{"formula": "Li5InSn", "sg": "R3m", "xc": "r2SCAN meta-GGA", "volume per atom [Å³/atom]": 18}
{"formula": "triclinic CuC₆N₅H₄", "sg": "P1̄", "experimental value": "volume = 10.60 Å³/atom (293 K, diffraction)", "xc": "r2SCAN+rVV10", "volume per atom [Å³/atom]": 10}
{"formula": "hexagonal Ti₄ZnC₃", "sg": "P6₃/mmc", "xc": "r2SCAN meta-GGA", "volume per atom [Å³/atom]": 12}
{"formula": "tetragonal Mg₇BeAl₁₆Ge₈N₃₂", "sg": "I4̄2m", "xc": "r2SCANh", "volume per atom [Å³/atom]": 11}
{"formula": "cubic KNbO₃", "sg": "Fd3̄m", "experimental value": "KNbO3 (P4mm): volume = 12.98 Å³/atom (diffraction)", "xc": "HSE06 hybrid DFT", "volume per atom [Å³/atom]": 15}
{"formula": "monoclinic Ag₃Sb₄Te₈", "sg": "C2/m", "xc": "r2SCAN+rVV10", "volume per atom [Å³/atom]": 29}
{"formula": "triclinic K₄UO₅", "sg": "P1̄", "xc": "HSE06 hybrid DFT", "volume per atom [Å³/atom]": 18}
{"formula": "monoclinic Li₂SnS₃", "sg": "C2/c", "experimental value": "volume = 18.06 Å³/atom (296 K, diffraction)", "xc": "r2SCAN+rVV10", "volume per atom [Å³/atom]": 18}